When Sc2GaN3 (space group I4/mmm) is calculated with PBE, the cell volume per atom is 11.1 Å3/atom.
When beta-MgCl2 (space group P-3m1) is calculated with PBEsol+D3, the cell volume per atom is 21.7 Å3/atom. In experiments on it, the volume is 22.68 Å³/atom (diffraction).
When CoFe (space group Pm-3m) is calculated with r2SCAN, the cell volume per atom is 11.4 Å3/atom. As measured, it has a volume of 11.66 Å³/atom (diffraction).
When NaNbS2 (space group P63/mmc) is calculated with PBE, the cell volume per atom is 18.0 Å3/atom. Measurements on NaNbS2 (P63/mmc) find a volume of 17.81 Å³/atom (diffraction).
When natrite (soda ash) (biaxially strained by +2.4% in the (100) plane) is calculated with MACE-MPA-0 (machine-learned potential), the cell volume per atom is 12.7 Å3/atom. Experiment gives unstrained Na2CO3 (C2/m) a volume of 11.56 Å³/atom (295 K, diffraction).
When HfTiSi2 (space group P21/m) is calculated with MACE-MPA-0 (machine-learned potential), the cell volume per atom is 16.0 Å3/atom.
We ran LDA on sodium bismuth sulfide (space group P4/mmm) (under an applied pressure of 2 GPa) and found that its cell volume per atom is 21.4 Å3/atom.
We ran LDA on In2PSb (space group P3m1) (biaxially strained by -1% in the (0001) plane) and found that its cell volume per atom is 28.6 Å3/atom.
When TaNbN2 (space group P321) is calculated with PBE, the cell volume per atom is 11.7 Å3/atom.
We ran PBEsol on CuGaOTe (space group P3m1) and found that its cell volume per atom is 18.1 Å3/atom.
When HgZn7SeTe7 (space group Pm) (uniaxial strain ∥ [001]: +2%) is calculated with r2SCAN, the cell volume per atom is 28.9 Å3/atom.
When SrYGaO4 (space group I4mm) (under an applied pressure of 4 GPa) is calculated with PBE, the cell volume per atom is 12.6 Å3/atom.